We ran DD-r2SCANH on epsilon-indium sulfide (under +4.5% shear between [0001] and [1-100]) and found that its calculated band gap is 1.8 eV. Measurements on unstrained In2S3 (β, I41/amd) find a band gap of 2.1 eV (indirect).

We ran DFT-LDA on CGe2Si5 (I-42m) (+0.75% shear strain between [110] and [001]) (remark: doubtful: the gap is so narrow that the bands may be crossed or inverted) and found that its calculated band gap is 0.1 eV.

When Ta2Ti2CN3 (Pm) (using the Ta2W2CN3 cell parameters) is calculated with GGA-PBEsol, the calculated band gap is 0.0 eV.

We ran GAM on ordered Hg0.75Zn0.25Se (I-42m) and found that its calculated band gap is 0.0 eV.

We ran optB88-vdW on Li2Ba2ZrSe3S2 (C2/m) and found that its calculated band gap is 0.7 eV.

When Ru3ZnAl4 (Pmmm) is calculated with HSEsol, the calculated band gap is 0.0 eV.

When PtPd2Si2 (P4/mbm) is calculated with r²SCAN, the calculated band gap is 0.0 eV.

We ran GW (G0W0 from r2SCAN) on In3AlGa3SbAs6 (Cm) and found that its calculated band gap is 0.7 eV.

When BaScSe2F (P4/mmm) (on the lattice of BaScS2F) is calculated with WC, the calculated band gap is 0.5 eV.

When Al2CrN3 (C2/m) (using the Sc2CrN3 cell parameters) is calculated with HSE, the calculated band gap is 2.3 eV.

We ran HSE on MgHfAu2 (Fm-3m) (using the MgHfPd2 cell parameters) and found that its calculated band gap is 0.0 eV.

When CaHe2TiF6 (Fm-3m) is calculated with DFT-LDA, the calculated band gap is 5.0 eV.

When MgPdO3 (R-3) is calculated with PBEsol+DMFT, the calculated band gap is 2.5 eV.

When VZr2Se3S3 (P1) is calculated with HSE12s (remark: doubtful), the calculated band gap is 0.5 eV.

When TaW2VP4 (C2) is calculated with HSE, the calculated band gap is 0.0 eV.

When silver ferrite (I-42d) is calculated with GGA-PBEsol, the calculated band gap is 0.2 eV. In experiments on AgFeO2 (3-layer polytype, R-3m), the optical gap is 1.82 eV (powder, diffuse reflectance).